1. Ra2LaBiO6 [P-3m1, no. 164]: r2SCANh ΔEf -2.27 eV per atom
2. CsRh2Sb2 [I4/mmm, no. 139]: r²SCAN ΔEf -0.58 eV per atom
3. K4CrAgAs2 [Pmma, no. 51]: r2SCAN+rVV10 ΔEf -0.38 eV per atom
4. U2O3Cl4 [P2/m]: r2SCAN+rVV10 ΔEf -2.74 eV per atom
5. M'-YTaO4 [P2/c, no. 13]: r²SCAN ΔEf -3.56 eV per atom [experiment: formation enthalpy = -2067 kJ/mol (M' monoclinic, powder, 298 K, oxide melt solution calorimetry with literature oxide enthalpies)]
6. Pb3(CO3)2F2 [C2, no. 5]: r2SCAN+rVV10 ΔEf -1.75 eV per atom
7. GdSn3 [Pm-3m]: GGA-PBE ΔEf -0.48 eV per atom [experiment: formation enthalpy = -48.78 kcal/mol, or -0.5288 eV/atom (AuCu3 type, 298 K, DTA)]
8. Lu2Cr3O12 [R32], no spin: r2SCAN+U ΔEf -2.36 eV per atom
9. LuMg3 [R-3m, no. 166]: r²SCAN ΔEf -0.02 eV per atom
10. RbMo3O8 [P-3m1, no. 164]: HSE ΔEf -2.00 eV per atom
11. K3BaRhO5 [P1, no. 1]: r²SCAN ΔEf -1.53 eV per atom
12. NbSe2I2 [P-1, no. 2]: GGA-PBE ΔEf -0.59 eV per atom